First-principles data

BaMg3S4 [Pm-3m]; PBEsol; Debye temperature from elastic wave velocities 403.9 K
Sr2ZnN2 [I4/mmm, no. 139]; PET-OMAD-S (machine-learned potential); Debye temperature from elastic wave velocities 347.6 K
wurtzite aluminum nitride [P6_3mc, no. 186]; PBEsol; Debye temperature from elastic wave velocities 918.8 K; vs measured: Debye temperature 967 K (from elastic constants, from the measured elastic constants of Gerlich)
TiRhAl2 [P3m1]; r²SCAN; Debye temperature from elastic wave velocities 444.9 K
MgCd3O4 [Pm-3m]; PBEsol; Debye temperature from elastic wave velocities 412.0 K
Ge2Si [I41/amd]; PBEsol; Debye temperature from elastic wave velocities 415.8 K
CsNaI2 [P4/mmm, no. 123]; PBEsol; Debye temperature from elastic wave velocities 111.7 K
TiTaW2 [P4/mmm, no. 123]; PBEsol; Debye temperature from elastic wave velocities 276.1 K
CuIr [P4/mmm, no. 123]; LDA; Debye temperature from elastic wave velocities 324.3 K
magnesium germanium nitride (MgGeN2) [R-3m, no. 166]; PBEsol; Debye temperature from elastic wave velocities 818.8 K
B3N2P [I-4m2]; PBEsol; Debye temperature from elastic wave velocities 1453 K
AlCu [P6_3/mmc, no. 194]; PBEsol; Debye temperature from elastic wave velocities 434.5 K
magnesium arsenide (Mg3As2) [C2/m, no. 12]; PBEsol; Debye temperature from elastic wave velocities 326.4 K
In3PAsSb [Imm2, no. 44]; PBEsol; Debye temperature from elastic wave velocities 231.4 K
AlB2-type tantalum diboride [P6/mmm, no. 191]; PBEsol; Debye temperature from elastic wave velocities 658.6 K; vs measured: Debye temperature 545 K
TaCo2Al [P4/mmm]; r²SCAN; Debye temperature from elastic wave velocities 447.8 K
D022 TaNi3; PBEsol; Debye temperature from elastic wave velocities 423.4 K
TiSiC2 [P-4m2]; PBEsol; Debye temperature from elastic wave velocities 592.3 K
TaNb [Pm-3m, no. 221]; PBE; Debye temperature from elastic wave velocities 255.8 K; vs measured: TaNb (alloy, Im-3m): Debye temperature 260 K (calorimetric, low-temperature specific heat)
TaNbN [P3m1, no. 156]; r²SCAN; Debye temperature from elastic wave velocities 438.6 K
SnSi7 [P3m1]; PBEsol; Debye temperature from elastic wave velocities 462.4 K
ScGaAl2N4 [P4mm, no. 99]; PBEsol; Debye temperature from elastic wave velocities 920.8 K
YGaN2 [P-4m2, no. 115]; LAK; Debye temperature from elastic wave velocities 370.1 K
ZnHgTe2 [P-4m2, no. 115]; PBE; Debye temperature from elastic wave velocities 163.6 K
Al2BP3 [P3m1]; PBEsol; Debye temperature from elastic wave velocities 598.4 K
SiO2 [Cc]; PBEsol; Debye temperature from elastic wave velocities 424.2 K; vs measured: SiO2 (phase not stated): Debye temperature 586 K (single crystal)
LiBePS4 [I-4]; PBEsol; Debye temperature from elastic wave velocities 374.3 K
BAl3As4 [R3m, no. 160]; PBEsol; Debye temperature from elastic wave velocities 402.1 K
AlNbC [R3m, no. 160]; PBEsol; Debye temperature from elastic wave velocities 683.7 K
Sc3AlN4 [Imm2, no. 44]; PET-OMAD-S (machine-learned potential); Debye temperature from elastic wave velocities 657.5 K
AlB2-type yttrium diboride; PBEsol; Debye temperature from elastic wave velocities 800.7 K
O3-NaTiO2 [R-3m]; PBEsol; Debye temperature from elastic wave velocities 699.2 K